Task: estimate the revTPSS result for monoclinic tantalum hafnium carbide Ta3Hf2C5 in C2/m.
Answer: density of states within about 0.2 eV of the Fermi level 0.261 states/eV per atom

Task: estimate the r2SCAN result for a freestanding sheet of molybdenum niobium telluride MoNbTe4 (in the MoReTe4 lattice).
Answer: density of states within about 0.2 eV of the Fermi level 0.727 states/eV per atom

Q: What does rSCAN give for TiTa in Cmmm (+3% biaxial strain in the (001) plane)?
A: The density of states within about 0.2 eV of the Fermi level is 1.702 states/eV per atom, the mean Fermi velocity is 3.597 10⁵ m/s, the energy relative to the unstrained cell is 16.99 meV/atom and the mean in-plane stress, positive in tension is 4.776 GPa.

Task: estimate the PBE result for orthorhombic manganese nickel germanide MnNi2Ge2 in Cmcm (remark: doubtful).
Answer: density of states within about 0.2 eV of the Fermi level 1.409 states/eV per atom

Task: estimate the PBE result for hexagonal Ag-Cu-Al compound Ag2CuAl in P-6m2 (at a pressure of 4 GPa).
Answer: density of states within about 0.2 eV of the Fermi level 0.209 states/eV per atom

Task: estimate the AM05 result for ScVPt2 in Amm2.
Answer: density of states within about 0.2 eV of the Fermi level 0.832 states/eV per atom and mean Fermi velocity 2.540 10⁵ m/s

Q: What does LDA give for trigonal Cr1 S1 Se1 in P3m1 (biaxially strained by -4.5% in the (0001) plane)?
A: The density of states within about 0.2 eV of the Fermi level is 0.781 states/eV per atom, the mean Fermi velocity is 2.460 10⁵ m/s, the spin polarisation near the Fermi level is 67.71 % and the largest spin moment on one atom is 2.122 μB.

Q: What does PBE give for trigonal scandium yttrium nitride Sc2YN3 in P-3m1?
A: The density of states within about 0.2 eV of the Fermi level is 0.021 states/eV per atom.

Q: What does PBEsol give for monoclinic Ni-Al compound NiAl7 in C2/m (biaxially strained by -2.25% in the (001) plane) (remark: doubtful: the k-mesh, or the interpolation on it, may be too coarse)?
A: The density of states within about 0.2 eV of the Fermi level is 0.397 states/eV per atom.

Task: estimate the vdW-DF-cx result for rhombohedral In2 P1 Sb1 in R3m (+0.75% [0001] uniaxial strain).
Answer: density of states within about 0.2 eV of the Fermi level 0.050 states/eV per atom, energy relative to the unstrained cell 0.425 meV/atom and uniaxial stress, positive in tension 0.584 GPa

Q: What does GFN1-xTB (tight binding) give for tetragonal C1 Ge1 Si2 in P-4m2 (biaxially strained by +1% in the (001) plane)?
A: The density of states within about 0.2 eV of the Fermi level is 0.086 states/eV per atom, the energy relative to the unstrained cell is 1.956 meV/atom and the mean in-plane stress, positive in tension is 2.011 GPa.

Task: estimate the PBEsol result for orthorhombic O4 Si1 W1 in Cmmm (in the SiGeO4 lattice) (remark: doubtful).
Answer: density of states within about 0.2 eV of the Fermi level 0.328 states/eV per atom

Q: What does WC give for a sheet of SnWSe4?
A: The density of states within about 0.2 eV of the Fermi level is 0.274 states/eV per atom.

Task: estimate the PBEsol result for rhombohedral Fe-Ga-Bi compound Fe3GaBi in R-3m.
Answer: density of states within about 0.2 eV of the Fermi level 0.598 states/eV per atom, spin polarisation near the Fermi level 4.78 % and largest spin moment on one atom 2.156 μB

Q: What does r2SCAN give for Cu in Fm-3m?
A: The density of states within about 0.2 eV of the Fermi level is 0.285 states/eV per atom, the mean Fermi velocity is 11.41 10⁵ m/s, the shear modulus (Hill average) is 57.83 GPa, the Young's modulus (Hill average) is 155.3 GPa, the elastic constant C11 is 202.7 GPa and the elastic constant C12 is 145.2 GPa.
In experiments on Cu (Fm-3m), the shear modulus is 48.3 GPa (293 K, isotropic aggregate), the Young's modulus is 129.8 GPa (298 K, OFHC grade), the C11 is 168 GPa (fcc, single crystal) and the C12 is 121.4 GPa (single crystal, 300 K).

Task: estimate the PBEsol result for monoclinic titanium iridium palladium silicide TiIrPd2Si4 in Pm (biaxially strained by -2% in the (001) plane).
Answer: density of states within about 0.2 eV of the Fermi level 0.295 states/eV per atom, energy relative to the unstrained cell 10.38 meV/atom and mean in-plane stress, positive in tension -5.573 GPa

Q: What does TPSS give for orthorhombic niobium ruthenium oxide NbRuO4 in Cmmm (biaxially strained by +1% in the (010) plane)?
A: The density of states within about 0.2 eV of the Fermi level is 0.640 states/eV per atom.

Task: estimate the PBE result for rhombohedral magnesium cadmium tungsten oxide MgCdW2O6 in R3.
Answer: density of states within about 0.2 eV of the Fermi level 0.557 states/eV per atom

Task: estimate the PBEsol result for tetragonal lithium iron telluride Li2FeTe2 in P-4m2 (biaxially strained by +0.5% in the (001) plane) (remark: not the ground state).
Answer: density of states within about 0.2 eV of the Fermi level 0.887 states/eV per atom, spin polarisation near the Fermi level -86.70 %, largest spin moment on one atom 3.233 μB, energy relative to the unstrained cell 0.116 meV/atom and mean in-plane stress, positive in tension 0.206 GPa

Q: What does MS2 give for L12 MnNi3?
A: The density of states within about 0.2 eV of the Fermi level is 0.463 states/eV per atom, the spin polarisation near the Fermi level is 10.26 % and the largest spin moment on one atom is 3.440 μB.
Experimentally, it has an ordered moment of 3.2 μB (for Mn, ordered alloy).

Task: estimate the PBE result for hexagonal titanium indium aluminum nitride Ti4InAlN2 in P-6m2.
Answer: density of states within about 0.2 eV of the Fermi level 0.503 states/eV per atom

Task: estimate the LDA result for ScFeTe3 in Pm-3m.
Answer: density of states within about 0.2 eV of the Fermi level 1.444 states/eV per atom, spin polarisation near the Fermi level -48.00 % and largest spin moment on one atom 1.201 μB

Q: What does WC give for orthorhombic Ge1 Si1 Ta1 Ti1 in Pmmm (biaxially strained by -2% in the (010) plane)?
A: The density of states within about 0.2 eV of the Fermi level is 0.439 states/eV per atom, the energy relative to the unstrained cell is 16.32 meV/atom and the mean in-plane stress, positive in tension is -8.900 GPa.

Task: estimate the rSCAN result for VSClBr in Imm2.
Answer: density of states within about 0.2 eV of the Fermi level 0.250 states/eV per atom, mean Fermi velocity 1.797 10⁵ m/s, spin polarisation near the Fermi level 97.62 % and largest spin moment on one atom 1.543 μB

Q: What does PBE give for cubic lead germanide PbGe in F-43m?
A: The density of states within about 0.2 eV of the Fermi level is 0.201 states/eV per atom and the mean Fermi velocity is 7.884 10⁵ m/s.

Q: What does PBE give for C15 YFe2?
A: The density of states within about 0.2 eV of the Fermi level is 1.064 states/eV per atom, the spin polarisation near the Fermi level is -8.82 % and the largest spin moment on one atom is 1.934 μB.
When YFe2 (Fd-3m) is measured, the ordered moment is 1.77 μB (cubic, for Fe, from net magnetization and neutron Y moment).

Q: What does LDA give for rhombohedral S in R-3m?
A: The density of states within about 0.2 eV of the Fermi level is 0.433 states/eV per atom, the mean Fermi velocity is 15.14 10⁵ m/s and the energy relative to the P3221 structure is 311.3 meV/atom.

Q: What does r2SCAN+SOC give for orthorhombic gold tin germanide Au6SnGe in Pmm2 (biaxially strained by -2.4% in the (001) plane)?
A: The density of states within about 0.2 eV of the Fermi level is 0.287 states/eV per atom.

Q: What does r2SCAN give for cubic Mo-Ga-Al compound Mo6GaAl in Pm-3?
A: The density of states within about 0.2 eV of the Fermi level is 0.420 states/eV per atom.

Q: What does PBE give for cubic Mg-V compound Mg7V in Fm-3m (remark: not the ground state)?
A: The density of states within about 0.2 eV of the Fermi level is 0.740 states/eV per atom, the spin polarisation near the Fermi level is 7.59 %, the shear modulus (Hill average) is 14.84 GPa, the Young's modulus (Hill average) is 39.65 GPa, the elastic constant C11 is 44.01 GPa and the elastic constant C12 is 38.51 GPa.

Q: What does revTPSS give for Y4Pd4AlBi in P4/m?
A: The density of states within about 0.2 eV of the Fermi level is 0.573 states/eV per atom.

Task: estimate the PBE result for orthorhombic strontium calcium cobalt oxide SrCaCo2O5 in Pmmm.
Answer: density of states within about 0.2 eV of the Fermi level 0.632 states/eV per atom, spin polarisation near the Fermi level -84.80 % and largest spin moment on one atom 2.112 μB